Simulation summary

Within r2SCAN, BaPt2SnBi (P4/nmm) is found to have an atomic volume of 25.4 Å^3/atom.

Within r²SCANh, perovskite CaZrS3 is found to have an atomic volume of 22.2 Å^3/atom.

Within r2SCAN, the Ta-Nb compound TaNb7 (I4/mmm, #139) is found to have an atomic volume of 18.0 Å^3/atom.

barium lanthanum silver selenide (Ba2LaAg5Se6) (C2/m, #12) was studied in r²SCAN+rVV10, where its atomic volume equals 25.9 Å^3/atom.

Within r²SCAN+rVV10, holmium cadmium antimonide (Ho2CdSb4) (P-4m2, #115) is found to have an atomic volume of 27.3 Å^3/atom.

Within r2SCAN, Pd2S (Pnma) is found to have an atomic volume of 16.0 Å^3/atom.

Within HSE06, barium sulfide (Ba2S3) (I41md, #109) is found to have an atomic volume of 29.1 Å^3/atom.

Ru3AuAl4 (P4/mmm) was studied in r2SCAN, where its atomic volume equals 13.8 Å^3/atom.

Within r²SCAN+rVV10, lithium barium cadmium arsenide (Li2Ba4Cd3As6) (Cmcm, #63) is found to have an atomic volume of 26.7 Å^3/atom.

Within r2SCAN, iridium germanide (IrGe4) (P3121, #152) is found to have an atomic volume of 17.5 Å^3/atom.

Within r²SCAN+rVV10, yttrium titanium silicide (YTiSi) (P4/nmm, #129) (spin-restricted) is found to have an atomic volume of 20.4 Å^3/atom.

Within r²SCAN+rVV10, gallium aluminum phosphide (Ga3AlP4) (I-42m, #121) is found to have an atomic volume of 20.2 Å^3/atom.

Within r2SCAN, YTa(PO4)2(SO4) (Cc, #9) is found to have an atomic volume of 15.4 Å^3/atom.

Within PBEsol, the Fe-Be compound FeBe12 (I4/mmm, #139) is found to have an atomic volume of 7.9 Å^3/atom.

LiCN (Pnma, #62) was studied in r²SCAN+rVV10, where its atomic volume equals 15.5 Å^3/atom. Experiment gives it a volume of 17.69 Å³/atom (diffraction).

Within optB86b-vdW, Y2C electride is found to have an atomic volume of 22.5 Å^3/atom. As measured, it has a volume of 22.71 Å³/atom (diffraction).

Within PBEsol, V5Mn4Os (P4/mmm) is found to have an atomic volume of 11.8 Å^3/atom.

Ag8Cd4TiSi3S16 (I-4m2, #119) was studied in r²SCANh, where its atomic volume equals 22.5 Å^3/atom.

Within r2SCAN, rubidium calcium vanadium oxide (RbCaVO4) (P21/m, #11) is found to have an atomic volume of 17.5 Å^3/atom.

silver zinc gallium telluride (AgZnGaTe3) (Cm, #8) was studied in r2SCAN, where its atomic volume equals 30.0 Å^3/atom.

VMo (Cmmm) was studied in r2SCAN, where its atomic volume equals 14.4 Å^3/atom.

Within r2SCAN, gadolinium iron boride (GdFeB4) (Pbam, #55) is found to have an atomic volume of 9.8 Å^3/atom.

SnGeO4 (Cmmm, #65) was studied in r2SCAN, where its atomic volume equals 10.7 Å^3/atom.

rocksalt LuBi (Fm-3m, #225) was studied in r²SCANh, where its atomic volume equals 29.8 Å^3/atom.